Computed values

[DFT-r2SCAN] trigonal LaAcO3 in P3m1: static dielectric constant ε0 = 24.9
[r²SCAN+rVV10] Zn2(NH2)F3 in Pc: static dielectric constant ε0 = 7.1
[r²SCAN+rVV10] orthorhombic tungsten difluoride dioxide in Fmm2: static dielectric constant ε0 = 9.0
[r²SCAN+rVV10] beta-PbO in Pbcm: static dielectric constant ε0 = 75.0; vs experimental value: static permittivity = 25.9 (β-PbO massicot, orthorhombic)
[r²SCAN+rVV10] tetragonal LuThO3Br in P4/nmm: static dielectric constant ε0 = 21.3
[r²SCAN+D4] monoclinic Ho(NO3)3 in P21/c: static dielectric constant ε0 = 5.2
[r²SCAN+rVV10] Tl3CuI4 in I-43m: static dielectric constant ε0 = 16.0
[r²SCAN+D4] monoclinic BiThO3(IO3) in Pc: static dielectric constant ε0 = 21.8
[r²SCAN+rVV10] rhombohedral K4Po2Te in R-3m: static dielectric constant ε0 = 9.0
[HSE06+D3] trigonal CaZn2P2 in P-3m1: static dielectric constant ε0 = 15.3
[DFT-r2SCAN] rhombohedral Ca2MgTeO6 in R-3: static dielectric constant ε0 = 33.9
[DFT-r2SCAN] monoclinic lithium tetrahydroberyllate in Pc: static dielectric constant ε0 = 6.6
[DFT-r2SCAN] monoclinic BiAl(BO3)2 in C2: static dielectric constant ε0 = 6.9
[DFT-r2SCAN] trigonal LiBeGe2P in P3m1: static dielectric constant ε0 = 15.8
[r²SCAN+D4] monoclinic iodine pentoxide in P21/c: static dielectric constant ε0 = 30.3
[DFT-r2SCAN] trigonal Li2HfN2 in P-3m1: static dielectric constant ε0 = 32.4
[DFT-r2SCAN] rhombohedral Ca2PdTiO6 in R3: static dielectric constant ε0 = 15.2
[DFT-r2SCAN] tetragonal SrVO2N in P4mm: static dielectric constant ε0 = 63.8
[DFT-r2SCAN] monoclinic Li2ZrS3 in C2/c: static dielectric constant ε0 = 36.8
[DFT-r2SCAN] orthorhombic NaHfF5 in Cmcm: static dielectric constant ε0 = 6.0
[DFT-r2SCAN] orthorhombic BaSiN2 in Cmce: static dielectric constant ε0 = 15.2
[DFT-r2SCAN] rhombohedral RbBiHf2O6 in R3: static dielectric constant ε0 = 36.8
[DFT-HSE06] delafossite copper indium oxide: static dielectric constant ε0 = 7.7
[r²SCAN+rVV10] monoclinic BaZnB2O5 in C2: static dielectric constant ε0 = 7.3
[DFT-r2SCAN] elpasolite Rb2NaGaF6: static dielectric constant ε0 = 5.9
[r²SCAN+rVV10] rhombohedral BiInTe3 in R3m: static dielectric constant ε0 = 23.6
[r²SCAN+rVV10] scheelite-type yttrium orthovanadate: static dielectric constant ε0 = 15.3; vs experimental value: YVO4 (I41/amd): static permittivity = 9.9 (polycrystal, microwave dielectric measurement)
[r²SCAN+rVV10] monoclinic K2MoSe4 in P21/m: static dielectric constant ε0 = 8.2
[DFT-HSE06] sulvanite copper niobium selenide in P-43m: static dielectric constant ε0 = 6.2
[DFT-r2SCAN] tetragonal lutetium oxychloride in P4/nmm: static dielectric constant ε0 = 17.8
[r²SCAN+rVV10] tetragonal KLiSe in P4/nmm: static dielectric constant ε0 = 7.5
[DFT-HSE06] hexagonal Ra2SrF6 in P-62m: static dielectric constant ε0 = 11.7